{"formula": "Si3Al5", "sg": "Cmmm, No. 65", "xc": "PET-OMAD-S (machine-learned potential)", "Hill-averaged shear modulus GH [GPa]": 23.02, "polycrystalline Young's modulus (Hill) [GPa]": 63.71, "νH": 0.384, "longitudinal sound velocity vl (polycrystalline) [km/s]": 6.387, "vt (polycrystal) [km/s]": 2.771, "θD^el [K]": 376.4}
{"formula": "ordered V3Ge0.5Si0.5", "sg": "Pm-3, No. 200", "xc": "HSE06 hybrid DFT", "DOS near EF (about ±0.2 eV) [states/eV per atom]": 1.098}
{"formula": "ordered InP0.75Sb0.25", "sg": "I-42m, No. 121", "xc": "GGA-PBEsol", "Hill-averaged shear modulus GH [GPa]": 28.57, "polycrystalline Young's modulus (Hill) [GPa]": 73.91, "c11 [GPa]": 84.91, "c12 [GPa]": 46.92, "c13 [GPa]": 47.14}
{"formula": "Y2SiGeO7", "sg": "P21/m, No. 11", "xc": "DD-RSH-CAM", "calculated electronic band gap [eV]": 8.24}
{"formula": "Ti2WMoS2Se6", "sg": "Pmm2", "xc": "r2SCAN+D3(BJ)", "frequency of the lowest Γ-point optical mode (negative values denote imaginary frequencies) [cm^-1]": 22.34}
{"formula": "BaPdGeSi2", "sg": "I4mm, No. 107", "xc": "optB88-vdW", "V/N [Å³/atom]": 21.5}
{"formula": "Zr-In-Zn compound Zr2InZn", "sg": "P4/mmm, No. 123", "xc": "HSE06 hybrid DFT", "bulk modulus K [GPa]": 102}
{"formula": "NaGeP", "sg": "P3m1, No. 156", "xc": "HSE06 hybrid DFT", "calculated min. direct gap [eV]": 2.176}
{"formula": "CaRu2GeP", "sg": "I4mm, No. 107", "xc": "GGA-PBEsol", "DOS near EF (about ±0.2 eV) [states/eV per atom]": 0.513, "Hill-averaged shear modulus GH [GPa]": 73.54, "polycrystalline Young's modulus (Hill) [GPa]": 185.3, "c11 [GPa]": 248.5, "c12 [GPa]": 99.80, "c13 [GPa]": 79.90}
{"formula": "Sc-Pt-Ni-Ga compound ScPtNiGa", "sg": "P-6m2, No. 187", "xc": "GGA-PBEsol", "DOS near EF (about ±0.2 eV) [states/eV per atom]": 0.660, "Hill-averaged shear modulus GH [GPa]": 47.09, "polycrystalline Young's modulus (Hill) [GPa]": 127.8, "c11 [GPa]": 213.8, "c12 [GPa]": 138.7, "c13 [GPa]": 102.9}
{"formula": "Ga4CN2O", "sg": "I-42m, No. 121", "xc": "PET-OMAD-S (machine-learned potential)", "orientation-averaged phonon thermal conductivity at 300 K [W m-1 K-1]": 50.28, "lattice contribution to the thermal conductivity normal to the c axis at 300 K [W m-1 K-1]": 49.96, "c-axis lattice thermal conductivity at 300 K [W m-1 K-1]": 50.93, "isotropic average of the lattice thermal conductivity tensor at 300 K in the absence of isotopic disorder [W m-1 K-1]": 52.10}
{"formula": "W2TiMoTe8", "sg": "P3m1", "xc": "OFR2", "DOS near EF (about ±0.4 eV) [states/eV per atom]": 0.265}
{"formula": "Ti-Ta-Co compound Ti4TaCo3", "sg": "P4/mmm, No. 123", "xc": "r2SCAN+rVV10", "DOS near EF (about ±0.2 eV) [states/eV per atom]": 0.970}
{"formula": "MgLu2RhO6", "sg": "R-3", "xc": "GGA-PBEsol", "frequency of the lowest Γ-point optical mode (negative values denote imaginary frequencies) [cm^-1]": 102.7}
{"formula": "GaAl3As3Sb", "sg": "R3m, No. 160", "xc": "GFN1-xTB (tight binding)", "Hill-averaged shear modulus GH [GPa]": 24.68, "polycrystalline Young's modulus (Hill) [GPa]": 64.42, "c11 [GPa]": 98.14, "c12 [GPa]": 43.33, "c13 [GPa]": 33.85, "c33 [GPa]": 81.09}
{"formula": "CaBi2HfO6", "sg": "R3", "xc": "G0W0+BSE", "binding energy Eb of the lowest-energy direct exciton [eV]": 0.408, "E_opt (first bright exciton) [eV]": 4.232, "BSE refractive index at 589 nm": 2.401}
{"formula": "SnSiO4", "sg": "I-4", "case": "at 5 GPa", "xc": "GGA-PBEsol", "V/N [Å³/atom]": 13.7}
{"formula": "PtVTe3S", "sg": "P3m1, No. 156", "xc": "rVV10", "ρ_calc [g/cm³]": 7.297, "average nearest-neighbor distance [Å]": 2.646, "unit-cell parameter a [Å]": 3.915, "unit-cell parameter c [Å]": 11.33, "mean distance between the vanadium site and the 6 closest atoms [Å]": 2.650}
{"formula": "barium manganese oxide Ba3Mn2O5", "sg": "Immm, No. 71", "xc": "CHGNet 0.3.0 (machine-learned potential)", "remark": "not the ground state; doubtful: it relaxed to a cell whose proportions differ from the given one's by over 8%", "frequency of the lowest Γ-point optical mode (negative values denote imaginary frequencies) [cm^-1]": -68.58}
{"formula": "V-Pd-Cu compound VPd2Cu", "sg": "P4/mmm, No. 123", "xc": "GGA-PBEsol", "intrinsic resistivity at 300 K [μΩ·cm]": 21.3}
{"formula": "MgRh5", "sg": "P-62m", "xc": "MACE-MPA-0 (machine-learned potential)", "V/N [Å³/atom]": 14.3}
{"formula": "hexagonal germanium(IV) oxide", "case": "(0001) biaxial strain, ε = -3%", "xc": "SG4", "V/N [Å³/atom]": 13.1, "experiment": "unstrained GeO2 (P3121): volume = 13.54 Å³/atom (298 K, diffraction)"}
{"formula": "Cs2Sb2STe3", "sg": "P1", "xc": "DSH", "calculated electronic band gap [eV]": 2.34}
{"formula": "Ba-Al-Au-Zn compound BaAlAu2Zn", "sg": "I-4m2, No. 119", "xc": "GGA-PBEsol", "ΔHf [eV atom⁻¹]": -0.55}
{"formula": "ordered ZnS0.8Se0.2", "sg": "R3m, No. 160", "xc": "DFT-LDA", "hole eff. mass (directional harmonic avg.) [m₀]": 0.360}
{"formula": "tin platinum sulfide Sn2PtS6", "sg": "P-31m, No. 162", "xc": "OFR2", "hole eff. mass (directional harmonic avg.) [m₀]": 1.382}
{"formula": "calcium iridium carbide Ca3IrC4", "sg": "C2/m, No. 12", "xc": "HSE06 hybrid DFT", "frequency of the lowest Γ-point optical mode (negative values denote imaginary frequencies) [cm^-1]": 93.39}
{"formula": "Cd2Be4S5Se", "sg": "R3m", "xc": "r2SCAN meta-GGA", "remark": "without LO-TO splitting", "maximum zone-center phonon frequency (no LO-TO splitting) [cm^-1]": 647}
{"formula": "L12 Au3Cu", "case": "-4.5% axial strain in the [111] direction", "xc": "r2SCAN meta-GGA", "remark": "doubtful", "DOS near EF (about ±0.2 eV) [states/eV per atom]": 0.280, "mean Fermi speed [10⁵ m/s]": 9.714, "energy relative to the unstrained structure [meV atom⁻¹]": 10.35}
{"formula": "KRbNa2ZrTe4", "sg": "P2", "xc": "SG4", "hole eff. mass (directional harmonic avg.) [m₀]": 0.889}
{"formula": "K3Na6As2P", "sg": "Immm, No. 71", "case": "(010) biaxial strain, ε = +3%", "xc": "GGA-PBEsol", "frequency of the lowest Γ-point optical mode (negative values denote imaginary frequencies) [cm^-1]": 29.79}
{"formula": "GeZr3C3Sn", "sg": "Pmm2, No. 25", "xc": "DFT-LDA", "DOS near EF (about ±0.2 eV) [states/eV per atom]": 0.486}